First-principles data

Er$_4$Rh$_7$Sn$_6$ [Im-3m] by GGA-PBE → average volume per atom 19.7 Å3/atom
Na$_5$Lu$_3$Fe$_2$O$_{10}$ [C2/m] by r²SCAN+U → average volume per atom 12.1 Å3/atom
KSn [C2/c] by r²SCAN → average volume per atom 39.8 Å3/atom; vs expt.: KSn (I41/acd): volume 37.93 Å³/atom (295 K, diffraction)
TlCdZrF$_7$ [Cmcm] by r²SCAN0 → average volume per atom 15.9 Å3/atom
Th$_3$NbInSn$_4$ [Cmcm] by GGA-PBEsol → average volume per atom 25.8 Å3/atom
γ-lithium boron nitride by r²SCANh → average volume per atom 9.2 Å3/atom; vs expt.: Li3BN2 (P42/mnm): volume 9.45 Å³/atom (diffraction)
ZnHfN$_2$ [P2/m] by r²SCAN → average volume per atom 12.1 Å3/atom
RhIrPt [I4mm] by r²SCAN → average volume per atom 14.4 Å3/atom
tin dichloride difluoride [Cmce] by r²SCAN → average volume per atom 23.8 Å3/atom
VAsO$_4$ [I4$_1$md] by r²SCAN+rVV10 → average volume per atom 9.7 Å3/atom
Ni$_7$Zn$_2$Te [P4/nmm] by GGA-PBE → average volume per atom 13.8 Å3/atom
RbBi$_2$F$_7$ [Pmmn] by r²SCAN+rVV10 → average volume per atom 14.5 Å3/atom
Mn$_4$Co$_8$Sn$_3$Sb [Pm-3m] by r²SCAN → average volume per atom 13.2 Å3/atom
PbZrF$_8$ [P422] by r²SCAN → average volume per atom 11.3 Å3/atom
MnTi2Te6 [P-3m1] by r²SCAN+rVV10 → average volume per atom 27.2 Å3/atom
Rb$_5$Pb$_6$O$_9$ [C2/m] by r²SCAN → average volume per atom 25.9 Å3/atom
Li$_2$InPb [P4/mmm] by r²SCAN → average volume per atom 20.7 Å3/atom
HfCuSn [P6$_3$/mmc] by r²SCAN → average volume per atom 18.1 Å3/atom
TiVMoMn [F-43m] by GGA-PBE → average volume per atom 13.8 Å3/atom
AuNbI$_6$ [R-3] by r²SCAN → average volume per atom 35.8 Å3/atom
Cs$_3$Zn$_4$Sb$_5$O$_{18}$ [P-62c] by r²SCAN+rVV10 → average volume per atom 17.3 Å3/atom
U$_2$BN [Cmcm] by r²SCAN → average volume per atom 14.9 Å3/atom
(SCl2)(POCl3) [P-1] by r²SCAN+rVV10 → average volume per atom 24.9 Å3/atom
Cs2TlSrBr5 [Pm] by r²SCAN → average volume per atom 44.1 Å3/atom